compound, symmetry, observed, method, bulk modulus [GPa]
triclinic Cu₂Pd₃O₈, "P1̄, triclinic", -, r²SCAN+U, 80
Ag4Au3Cd4, Immm, -, r²SCAN, 102
tetragonal TaWSi₄, "P4/nmm, tetragonal", -, r²SCAN, 213
hexagonal SrNi₂Ge, "P6₃/mmc, hexagonal", -, GGA-PBEsol, 80
monoclinic Y₂Ti₂O₇, "P2₁, monoclinic", "Y2Ti2O7 (Fd-3m): bulk modulus 170.7 GPa (single crystal, resonant ultrasound spectroscopy)", r²SCAN, 172
monoclinic Zn₄In₅RhV₂O₁₈, "C2/m, monoclinic", -, r²SCAN, 177
orthorhombic CsRbPbSnBi₂, "P2₁2₁2₁, orthorhombic", -, r²SCAN, 9
tetragonal GaMo₄O₆, "P4/mbm, tetragonal", -, r²SCAN, 164
monoclinic CdAs₄, "P2₁/c, monoclinic", -, r²SCAN+rVV10, 55
trigonal Li₄Au₂Te₃, "P3̄m1, trigonal", -, r²SCAN+D4, 40
hexagonal PbYBi₃Si₃O₁₃, "P6₃, hexagonal", -, r²SCAN, 82
rhombohedral MgAlSbTe, "R3m, rhombohedral", -, r²SCAN+rVV10, 47